Task: estimate the r²SCAN+rVV10 result for Ta2MoCu6Al3 in Cmmm.
Answer: formation enthalpy -0.1 eV per atom

Q: What does hybrid DFT (HSE06) give for Pb4PtS4Se in R-3m?
A: The formation enthalpy is -0.4 eV per atom.

Task: estimate the DFT-PBEsol result for ZrCuIn in F-43m.
Answer: V/N 19 A^3/atom

Q: What does PET-OMAD-S (machine-learned potential) give for Ca5Ag in P4/mmm?
A: The V/N is 35 A^3/atom.

Task: estimate the DFT-PBEsol result for Rb2AgCl7 in I4/mmm (remark: doubtful).
Answer: hole effective mass (harmonic mean over directions) 0.657 m0

Task: estimate the DFT-PBEsol result for LiY2AuO2Te2 in P-4m2.
Answer: V/N 19 A^3/atom

Q: What does SevenNet-l3i5 (machine-learned potential) give for TaCoGe in P4/nmm (+0.75% uniaxial strain along [001])?
A: The lowest q = 0 optical phonon frequency ν_opt (minus sign if imaginary) is 73.76 cm⁻¹.

Task: estimate the DFT (r2SCAN) result for HfTi2NbN4 in P3m1.
Answer: ρph(300 K) in the ab plane 132.7 uOhm cm, phonon-limited resistivity along the c axis at room temperature 33.58 uOhm cm, e-ph coupling constant 0.885 and electronic mean free path at room temperature 2.382 nm

Task: estimate the DFT (r2SCAN) result for Mg2CdO3 in P-3m1.
Answer: arithmetic mean of the Voigt and Reuss shear moduli 91.31 GPa, Young's modulus (Voigt–Reuss–Hill average) 230.2 GPa, single-crystal elastic constant C11 283.9 GPa, single-crystal elastic constant C12 94.50 GPa and single-crystal elastic constant C13 90.47 GPa

Task: estimate the hybrid DFT (HSE06) result for barium aluminum tantalate in Fm-3m.
Answer: lowest q = 0 optical phonon frequency ν_opt (minus sign if imaginary) 138.4 cm⁻¹

Q: What does DD-r²SCANH give for Cs2SCl6 in Fm-3m?
A: The computed E_gap is 4.0 eV.

Q: What does rVV10 give for Si2Se3S in P21?
A: The hole effective mass (harmonic mean over directions) is 1.204 m0, the arithmetic mean of the Voigt and Reuss shear moduli is 10.12 GPa, the Young's modulus (Voigt–Reuss–Hill average) is 25.83 GPa, the max. Γ phonon freq. (computed cell) is 490.3 cm⁻¹, the mixing enthalpy with respect to P21/c SiS2 and P21/c SiSe2 is 2.557 meV/atom and the isotropic Poisson ratio (VRH) is 0.277.

Q: What does r²SCAN+rVV10 give for CoNi5 in Cmmm?
A: The formation enthalpy is 0.0 eV per atom.

Task: estimate the DFT (r2SCAN) result for Zr5AlC2 in P-6m2.
Answer: V/N 18 A^3/atom

Q: What does r²SCAN+rVV10+SOC give for Hf3Ti3Mo2WCu3 in Imm2 (remark: doubtful: it includes the strain energy of another functional's geometry)?
A: The mixing enthalpy with respect to F-43m HfTiMoCu and F-43m HfTiWCu is -1.611 meV/atom.

Task: estimate the B3LYP result for TaNO in I4_1md (-1.5% biaxial strain in the (001) plane).
Answer: computed minimum direct band gap 3.080 eV
When unstrained TaNO (C2/m) is measured, the smallest direct gap is 2.59 eV (powder, optical).

Q: What does PET-MAD-S 1.6+D3(BJ) (machine-learned potential) give for FrAgHgS2 in I-4m2 (remark: without LO-TO splitting)?
A: The top zone-centre optical mode is 239 cm⁻¹.

Task: estimate the DFT-PBEsol result for Ba2HgO2Br2 in C2/m.
Answer: electron effective mass m* 0.50 m0

Task: estimate the DFT-PBEsol result for Sn2SeTe in Pmm2.
Answer: V/N 29 A^3/atom

Q: What does DFT (r2SCAN) give for FeCoNi2 in P4/mmm (+1% biaxial strain in the (001) plane)?
A: The cell parameter a is 3.516 Å, the lattice parameter c is 3.548 Å, the ρ_calc is 8.788 g/cm^3, the mean nearest-neighbor separation is 2.487 Å, the shortest Fe–neighbor distance in the first coordination shell is 2.487 Å and the first-shell Fe bond distance (max.) is 2.498 Å.

Q: What does HISS give for FrPdSe2 in Cmcm?
A: The V/N is 42 A^3/atom.

Q: What does AM05 give for AgInGeO4 in I-4 (remark: doubtful)?
A: The hole effective mass (harmonic mean over directions) is 3.287 m0.

Task: estimate the DFT-PBEsol result for MgAg2SiS4 in Pmn2_1.
Answer: compression modulus 63 GPa

Task: estimate the vdW-DF3-opt2 result for Zn6SeTe5 in R3.
Answer: electron effective mass m* 0.09 m0

Task: estimate the AM05 result for ceria (CeO2) (+0.8% uniaxial strain along [110]).
Answer: computed minimum direct band gap 2.008 eV
When unstrained CeO2 (cubic fluorite, Fm-3m) is measured, the smallest direct gap is 3.27 eV (powder, UV-vis absorption).

Q: What does DFT (LDA) give for CdHg2Zn2Se5 in R3m (remark: doubtful: it includes the strain energy of another functional's geometry)?
A: The formation enthalpy is -0.4 eV per atom.

Task: estimate the DFT-PBEsol result for Ag2TeI4 in I4/m (-1.6% biaxial strain in the (100) plane).
Answer: strain energy 1.649 meV/atom and mean in-plane stress σ∥ (positive = tensile) -0.480 GPa

Q: What does DFT (r2SCAN) give for Th2NAsO in P3m1 (+1% biaxial strain in the (0001) plane)?
A: The computed E_gap is 1.3 eV.

Task: estimate the PBEsol+DMFT result for Fe7Ga in Fm-3m.
Answer: computed E_gap 0.0 eV

Q: What does WC give for InGa2BSb4 in Pm (+2% biaxial strain in the (001) plane) (remark: doubtful: the average over energy may be far from the value at the Fermi level itself, and can even change the other way)?
A: The DOS near EF (about ±0.2 eV) is 0.057 states/eV per atom.

Task: estimate the DFT (r2SCAN) result for CsK4CuO2Se in P4/mmm (-1.5% uniaxial strain along [001]).
Answer: average Poisson strain 0.390 %

Q: What does r²SCAN+D3(BJ) give for NaLiCa2AsP in Pmm2 (1 + 1 superlattice)?
A: The static relative permittivity is 10.